Simulation summary

Within r²SCAN+rVV10, monoclinic As2Sc2Se2Zr (P21/m) is found to have an E_f of -1.59 eV atom⁻¹.

Within r²SCAN+U, tetragonal Cl6Mn2Zn (P42/mnm) is found to have a cell volume per atom of 22.3 A^3/atom.

rhombohedral O3PdZn (R-3) was studied in r2SCAN, where its cell volume per atom equals 10.6 A^3/atom.

tetragonal CrF4Li (I41md) was studied in r²SCAN+U, where its calculated smallest direct band-gap energy Eg,dir equals 3.51 eV.

Experimentally, MgO6V2 (C2/m) has a volume of 11.28 Å³/atom (diffraction). Within r2SCAN, monoclinic MgO6V2 (C2) is found to have a cell volume per atom of 22.4 A^3/atom.

cubic PdRhZn2 (Fm-3m) was studied in r2SCAN, where its D_calc equals 10.43 g cm⁻³, its E_coh per atom equals 3.68 eV atom⁻¹ and its density of states at the Fermi level equals 0.24 per eV per atom.

Within r2SCAN, trirutile Bi2MgO6 is found to have a first-stage gravimetric O2 release capacity of 3.0 %.

Ba2CeZrO6 (C2/m) was studied in r²SCAN+U, where its net magnetic moment μ equals 0.00 μ_B/atom.

Within r²SCAN+U+V (U and V by linear response), monoclinic Fe2Na3O6 (C2) (element: Fe) is found to have a highest r2SCAN+U+V on-site magnetic moment of 3.43 μ_B.

Within r²SCAN+U, monoclinic F2Mn2O (Cc) is found to have a maximal altermagnetic spin-splitting energy of 0.34 eV, an average altermagnetic spin splitting of 0.098 eV and an E(lowest non-altermagnetic order) − E(lowest altermagnetic order) of 8.9 meV per magnetic atom.

Within PBE, orthorhombic O2Pd (Pnma) is found to have an E_f of -0.34 eV atom⁻¹.

As measured, NaScTe2 (R-3m) has a band gap of 1.2 eV (powder, optical absorption). NaScTe2 (Pnma) was studied in r2SCAN, where its calculated electronic band gap equals 1.10 eV.

CaBe2B2N4 (P4/m) was studied in PBE, where its E_f equals -0.90 eV atom⁻¹.

Within PET-OMat, quasi-harmonic to first order (on a structure that the potential relaxed and DFT didn't), monoclinic AlFeLi2O4 (P2/m) is found to have an αL (directional avg., 300 K, ML potential) of 13.8 ×10⁻⁶ K⁻¹, an average linear CTE (300–1000 K, MLIP) of 15.8 ×10⁻⁶ K⁻¹ and a thermodynamic Grüneisen parameter at 300 K computed with a machine-learned interatomic potential of 1.40.

Within PBEsol+DMFT at 600 K, orthorhombic CoNa2Te2 (Ibam) (double counting: following, kelvin: 600) is found to have a relative spectral weight of the magnetic ions at the poorer edge of that gap of 64 %.

Within r2SCAN, monoclinic Mo2Rb5S10Sc3 (C2/m) is found to have a net magnetic moment μ of 0.00 μ_B/atom.